SCAN run on CuAu-ordered Ga2AsP in P-4m2 (remark: without LO-TO splitting) finished: highest optical phonon frequency at Γ = 364 1/cm
PET-MAD-S 1.6 (machine-learned potential) run on Pd6Ge2Si in P-6, hexagonal (remark: without LO-TO splitting) finished: highest optical phonon frequency at Γ = 311 1/cm
AM05 run on CaAl2 in I4/mmm, on the lattice of CaCd2 (remark: without LO-TO splitting) finished: highest optical phonon frequency at Γ = 220 1/cm
Stillinger-Weber (force field) run on ordered CdS0.5Se0.5 in P3m1, trigonal (remark: without LO-TO splitting) finished: highest optical phonon frequency at Γ = 363 1/cm
PET-OMat-S (machine-learned potential) run on ordered Sn0.5Ge0.5O2 in Cmmm, orthorhombic, -1.2% [010] uniaxial strain (remark: without LO-TO splitting) finished: highest optical phonon frequency at Γ = 754 1/cm
PBE+D3 run on zinc blende gallium(III) phosphide (remark: without LO-TO splitting) finished: highest optical phonon frequency at Γ = 351 1/cm [experimental value: highest zone-centre phonon 367.3 cm⁻¹ (zinc blende, 300 K, Raman scattering)]
WC run on zinc blende aluminium arsenide, (001) in-plane biaxial strain of +0.5% (remark: without LO-TO splitting) finished: highest optical phonon frequency at Γ = 352 1/cm [experimental value: unstrained AlAs (zinc blende, F-43m): highest zone-centre phonon 363 cm⁻¹ (Raman)]
SevenNet-l3i5 (machine-learned potential) run on Pb2TiSiO6 in P4/mmm, tetragonal (remark: without LO-TO splitting) finished: highest optical phonon frequency at Γ = 715 1/cm